DFT-PBEsol gives WO3 in Pm-3m (-1.5% uniaxial strain along [001]) a lowest optical phonon at the zone centre (negative if imaginary) of -280.6 cm⁻¹.
DFT-PBEsol predicts that ScGa2Al2N5 in R3m (5 GPa) has a hole mass (harmonic mean over directions) of 0.680 m_e.
DFT-PBEsol gives TlGaSeTe in Fmmm (under uniaxial strain of +1.6% in the [100] direction) (remark: doubtful: the gap is so narrow that the bands may be crossed or inverted) a calculated band gap of 0.1 eV.
PET-OMat-S (machine-learned potential) predicts that MnFePd3Ni3 in P-4m2 has a volume of 13 Å³ per atom.
DFT (r2SCAN) predicts that MnVS4 in Cmmm (remark: doubtful: it includes the strain energy of another functional's geometry) has an energy of formation of -0.7 eV per atom.
PBE+U predicts that Ag2CoP2O7 in C2/c has a net moment of 0.0 μB per atom.
RPBE+D3 gives Li2LaSn in Fm-3m an energy of formation of -0.5 eV per atom.
DFT-PBEsol predicts that CoFe3 in P4/mmm (under biaxial strain of +0.75% in the (001) plane) has a density of states within about 0.2 eV of the Fermi level of 0.639 states/eV per atom, a mean Fermi velocity of 3.235 10⁵ m/s, a spin polarisation near the Fermi level of -3.40 %, a largest spin moment on one atom of 2.537 μB, an energy relative to the unstrained cell of 0.916 meV/atom and a mean in-plane stress, positive in tension of 1.921 GPa.
GFN1-xTB (tight binding) predicts that SnSi7C8 in P3m1 has a hole mass (harmonic mean over directions) of 1.241 m_e, a shear modulus (Hill average) of 125.9 GPa, a Young's modulus (Hill average) of 312.6 GPa, an elastic constant C11 of 397.0 GPa and an elastic constant C12 of 126.9 GPa.
rev-vdW-DF2 predicts that WMo3Se8 in Pmm2 (under uniaxial strain of +2.25% in the [100] direction) has a calculated smallest direct gap of 1.146 eV.
MACE-MPA-0 (machine-learned potential) predicts that KLaHf2O6 in P4/mmm has a bulk modulus of 172 GPa.
DFT (r2SCAN) gives Sn4S5Se3 in Cm (Cm order with 46% unlike pairs) a calculated band gap of 0.9 eV. As measured, SnS1.25Se0.75 (alloy, P-3m1) has an optical gap of 1.71 eV (300 K, piezoreflectance).